Task: estimate the hybrid DFT (HSE06) result for silver-site vanadium in orthorhombic silver aluminate (1/8 substitution) (remark: doubtful: the moment doesn't fit the electron count, so bands are partly filled on this k-mesh).
Answer: calculated largest energy gap near the Fermi level 0.978 eV, calculated E$_{gap}$ (HOMO-LUMO) 0.000 eV, total spin magnetic moment of the cell 3.5 Bohr magnetons and maximum local spin moment 2.659 Bohr magnetons
In experiments on undoped AgAlO2 (Pna21), the band gap is 2.95 eV (powder).

Task: estimate the hybrid DFT (HSE06) result for Cr substituting for Si (site 2 of 2) in two-layer pseudowollastonite (CaSiO3) (C2/c) (1 in 6).
Answer: energy of substitution 3.65 eV

Q: What does DFT (LDA) give for the (110) surface of NiCu3 (P4/mmm) (5.3 Å film) (remark: doubtful: it includes the strain energy of another functional's geometry)?
A: The γ$_{surf}$ is 2.24 J/m2.

Q: What does rMS-RPBEl give for the (110) surface of orthorhombic YZr$_{2}$Ga (Cmcm) (8.3 Å slab) (remark: doubtful: it includes the strain energy of another functional's geometry)?
A: The γ$_{surf}$ is 1.50 J/m2.

Q: What does EV93 give for In5P3As2 (C2)?
A: The average electron effective mass is 0.06 m0.

Task: estimate the RS-DDH result for monoclinic NaLa$_{2}$TlSe$_{2}$S$_{2}$ (P2/m).
Answer: calculated VBM–CBM gap 2.03 eV

Q: What does DFT (r2SCAN) give for antimony-site bismuth in cubic AuSnSb (F$\bar{4}$3m) (1/8 substitution)?
A: The length of lattice vector a is 6.802 Å, the avg. dopant–NN distance (4 neighbors) is 3.015 Å and the change in cell volume per atom is 0.543 %.

Task: estimate the PET-MAD-S 1.6 (machine-learned potential) result for a neutral palladium monovacancy in tetragonal Pd$_{2}$Ge (I4/mmm) (Pd-rich limit, 24-atom supercell) (remark: doubtful: it relaxed to a cell whose proportions differ from the given one's by over 8%).
Answer: defect formation enthalpy ΔH$_{f}$ 1.40 eV

Task: estimate the DFT-PBEsol result for Au substituting for Pd (next to 2 Cr, 8 Pd and 2 Zn) in CrPd6Zn (Pmmm) (1 in 24).
Answer: DOS near E$_{F}$ (about ±0.4 eV) 0.968 states/eV per atom, total spin magnetic moment of the cell 0.000 Bohr magnetons and maximum local spin moment 2.780 Bohr magnetons

Task: estimate the BEEF-vdW result for trigonal CoPd (P3m1) (remark: doubtful).
Answer: total spin magnetic moment of the cell 26.18 Bohr magnetons

Task: estimate the DFT (LDA) result for Mo substituting for W in NbWMn4 (F-43m) (1 in 4) (remark: doubtful).
Answer: total spin magnetic moment of the cell 0.034 Bohr magnetons

Q: What does hybrid DFT (HSE06) give for the (100) surface of monoclinic KEuPdO$_{3}$ (C2/m) (12.6 Å slab) (remark: doubtful: it includes the strain energy of another functional's geometry)?
A: The γ$_{surf}$ is 0.62 J/m2.

Q: What does DFT (r2SCAN) give for neutral interstitial carbon in cubic Ni$_{7}$Si (Fm$\bar{3}$m) (32 atoms/cell) (remark: doubtful)?
A: The total spin magnetic moment of the cell is 12.29 Bohr magnetons.

Task: estimate the DFT (r2SCAN) result for Mo substituting for Ta in Ba2LuTaO6 (Fm-3m) (1 in 4).
Answer: total spin magnetic moment of the cell 1 Bohr magnetons and maximum local spin moment 0.608 Bohr magnetons

Q: What does hybrid DFT (HSE06) give for a neutral Ta-on-W antisite in Ta2WMo2 (Fmm2) (35-atom cell, from the pure elements) (remark: doubtful: it includes the strain energy of another functional's geometry)?
A: The defect formation enthalpy ΔH$_{f}$ is -0.18 eV.

Q: What does vdW-DF2 give for the (10$\bar{1}$0) surface of trigonal Ti$_{2}$TaRu$_{6}$Al$_{3}$ (P$\bar{3}$m1) (3.7 Å slab)?
A: The DOS near E$_{F}$ (about ±0.2 eV) is 1.048 states/eV per atom.

Task: estimate the PET-OMat-S (machine-learned potential) result for a neutral In-on-Al antisite (site 2 of 3) in Sr2Zn3InAl4 (P-4m2) (30-atom cell, from the pure elements).
Answer: defect formation enthalpy ΔH$_{f}$ 0.01 eV

Task: estimate the DFT (r2SCAN) result for the (100) surface of tetragonal CaFeCoC$_{2}$ (I$\bar{4}$m2) (8.5 Å slab).
Answer: nearest-neighbor distance averaged over all atoms 2.041 Å, slab thickness between the outermost nuclei 6.842 Å and shortest nearest-neighbor distance 1.797 Å

Task: estimate the HSE03 result for the (010) surface of orthorhombic MgNiIn (Pnma) (10.7 Å slab).
Answer: vacuum work function 3.91 eV

Task: estimate the DFT-PBEsol result for silicon-site gold in L12 trinickel silicide (doped with 25% gold).
Answer: DOS near E$_{F}$ (about ±0.4 eV) 1.090 states/eV per atom, spin polarization near the Fermi level -11.89 %, total spin magnetic moment of the cell 1.351 Bohr magnetons and maximum local spin moment 0.122 Bohr magnetons

Task: estimate the DFT-PBEsol result for Pb5SnS4Se2 (P-3m1).
Answer: average volume per atom 26.1 A^3/atom

Task: estimate the vdW-DF2 result for a neutral Bi vacancy in YAuBi2 (P4/mmm) (32-atom cell).
Answer: DOS near E$_{F}$ (about ±0.4 eV) 0.470 states/eV per atom

Q: What does hybrid DFT (HSE06) give for the (100) surface of La3Pt3Ni (Imm2) (10.1 Å film)?
A: The vacuum work function is 3.31 eV.

Q: What does DFT (r2SCAN) give for orthorhombic Fe$_{13}$InGa$_{2}$ (Amm2)?
A: The DOS near E$_{F}$ (about ±0.4 eV) is 0.527 states/eV per atom, the spin polarization near the Fermi level is -42.01 %, the maximum local spin moment is 2.764 Bohr magnetons and the mixing energy relative to Fe$_{13}$Ga$_{3}$ and Fe$_{13}$In$_{3}$ in the Amm2 structure is 16.14 meV per atom.

Q: What does r2SCAN+SOC give for the (100) surface of tetragonal SrMg$_{2}$Ag$_{4}$ (I4/mmm) (3.6 Å slab) (remark: doubtful)?
A: The DOS near E$_{F}$ (about ±0.2 eV) is 0.507 states/eV per atom.

Task: estimate the BEEF-vdW result for orthorhombic Sr$_{2}$Pt$_{2}$SbAs$_{3}$ (Amm2) (remark: doubtful: it includes the strain energy of another functional's geometry).
Answer: formation energy per atom -0.73 eV per atom

Task: estimate the DFT (r2SCAN) result for a neutral zinc monovacancy in orthorhombic SrZn (Pnma) (Sr-rich limit, 32-atom supercell).
Answer: defect formation enthalpy ΔH$_{f}$ 0.39 eV

Task: estimate the HSE12 result for the (11-20) surface of In3Al2N2P3 (R3m) (3.8 Å film).
Answer: calculated minimum vertical band gap 3.109 eV

Task: estimate the DFT-PBEsol result for tetragonal SrPt$_{4}$Ga$_{2}$ (P4$_{2}$/mnm).
Answer: elastic modulus C$_{33}$ 255.0 GPa, elastic modulus C$_{44}$ 68.08 GPa, polycrystalline Poisson's ratio ν (Hill average) 0.331, longitudinal sound velocity v$_{l}$ (polycrystalline) 4.187 km/s, polycrystalline shear wave velocity 2.106 km/s and Θ$_{D}$ (elastic) 271.3 K

Q: What does MACE-MPA-0 (machine-learned potential) give for the (110) surface of ZrMoO4 (I41/amd) (7.0 Å film)?
A: The γ$_{surf}$ is 1.00 J/m2.

Task: estimate the DFT (r2SCAN) result for a neutral Ga vacancy (site 3 of 6) in Ga6N5Sb (Pm) (24-atom cell, from the pure elements).
Answer: defect formation enthalpy ΔH$_{f}$ -0.40 eV

Q: What does DFT-PBEsol give for boron-site gallium in hexagonal LaNi$_{4}$B (P6/mmm) (1/6 substitution)?
A: The DOS near E$_{F}$ (about ±0.4 eV) is 0.601 states/eV per atom.